Crystal & Space group & Case & Theory & Remark & Result & experimental value \\
\hline
polar orthorhombic ZrO$_2$(100) slab & - & 7.9 Å film & HSE06@PBE & - & calculated E$_g$ 5.49 eV & bulk ZrO2 (P21/c): band gap = 5.5 eV \\
β-Nb$_2$N(10$\bar{1}$0) slab & - & 13.7 Å film & revPBE & doubtful: it includes the strain energy of another functional's geometry & surface formation energy 2.63 J m-2 & - \\
wurtzite AlP & P6$_3$mc & - & r2SCAN+rVV10 & - & volume 20.5 Å^3/atom & - \\
orthorhombic PtPdSi$_2$(010) slab & Pmc2$_1$ & 12.0 Å film & DFT-PBEsol & - & mean distance to the closest neighbouring atom 2.396 Å; z$_{max}$ − z$_{min}$ of the slab's atomic positions 10.75 Å; shortest interatomic distance 2.361 Å & - \\
Ru2Pt & Immm & (010) surface, 9.6 Å film & BLYP & - & density of states within about 0.2 eV of the Fermi energy 1.283 states/eV per atom & - \\
trigonal ordered MgS$_{0.5}$Se$_{0.5}$ & P3m1 & point defect $\mathrm{Bi_{S}}$ (site 1 of 2), 1 in 8 & DFT-r2SCAN & - & length of lattice vector a 4.130 Å; c-axis lattice parameter 13.60 Å; mean dopant-site bond length (CN = 4) 2.787 Å; per-atom volume change ΔV/V$_0$ 3.210 % & - \\
trigonal Pb$_3$Zr$_2$TiO$_9$ & P3m1 & - & DFT-r2SCAN & doubtful: it includes the strain energy of another functional's geometry & E$_{form}$ -2.69 eV atom⁻¹ & - \\
ZnCo3Br8 & - & sheet & DFT-PBEsol & doubtful: the cell and its end members may not have kept one structure & enthalpy of mixing from the two-dimensional end members CoBr$_2$ and ZnBr$_2$ of the same structure type 4.700 meV atom⁻¹ & - \\
orthorhombic Ca$_2$PtZn(010) slab & Amm2 & 4.2 Å film & DFT-PBEsol & doubtful: it includes the strain energy of another functional's geometry & surface formation energy 0.72 J m-2 & - \\
trigonal ordered Ge$_{0.75}$Si$_{0.25}$(11$\bar{2}$0) slab & P3m1 & 4.0 Å film, hydrogen-capped & DFT-PBE & - & surface energy referenced to the bulk and molecular H$_2$ 0.273 J m-2 & - \\
Pb2SSe & R-3m & (10-10) surface, 4.9 Å film & DFT-PBEsol & - & surface formation energy 0.33 J m-2 & - \\
B2CS & R3m & - & DFT-PBEsol & - & E$_{form}$ -0.08 eV atom⁻¹ & - \\
trigonal TiSn$_3$Se$_8$ & P$\bar{3}$m1 & point defect $\mathrm{Sb_{Sn}}$ (site 2 of 2), 1 in 9 & PBE+D3(BJ) & - & substitution energy 0.74 eV & - \\
orthorhombic TiNbSi$_4$ & Amm2 & neutral point defect $\mathrm{Nb_{Ti}}$, 30-atom cell & AM05 & - & density of states within about 0.4 eV of the Fermi energy 0.410 states/eV per atom & - \\
Si$_3$As$_2$P & - & 2D slab & DFT (LDA) & - & electron affinity χ 4.20 eV & - \\
MnFe6 & C2/m & - & MACE-MPA-0 (machine-learned potential) & - & E$_{form}$ 0.09 eV atom⁻¹ & - \\
monoclinic ordered ScGa$_{0.5}$Al$_{0.5}$O$_3$ & Cm & neutral point defect $\mathrm{V_{O}}$ (next to 2 Al and 1 Sc), 30-atom cell, from the pure elements & DFT (LDA) & doubtful: it includes the strain energy of another functional's geometry & formation energy E$_f$ 6.18 eV & - \\
Na6SbBi & P-6m2 & (11-20) surface, 10.7 Å film & DFT (LDA) & doubtful: it includes the strain energy of another functional's geometry & surface formation energy 0.41 J m-2 & - \\
ZrSnS2Se2 & P2/m & sheet, 2 layers & DFT-PBEsol & doubtful & density of states within about 0.2 eV of the Fermi energy 0.181 states/eV per atom & - \\
PbRuO4 & P-421m & (100) surface, 9.5 Å film & DFT-PBE & - & work function φ 5.33 eV & - \\
tetragonal Nb$_5$CrGa$_2$ & P$\bar{4}$m2 & - & DFT-PBEsol & - & E$_{form}$ -0.15 eV atom⁻¹ & - \\
orthorhombic ordered Ge$_{0.5}$Si$_{0.5}$O$_2$ & C222$_1$ & - & PBE0 & - & calculated E$_g$ 7.09 eV & - \\
GaAlNP & P3m1 & (11-20) surface, 3.5 Å film & WC & - & electron affinity χ 3.07 eV & - \\
orthorhombic TiNbSi$_2$ & Immm & - & DFT-PBE & - & length of lattice vector a 3.575 Å; cell length b 4.540 Å; c-axis lattice parameter 7.537 Å; ρ$_{calc}$ 5.347 g cm⁻³; mean distance to the closest neighbouring atom 2.585 Å; shortest interatomic distance 2.573 Å & - \\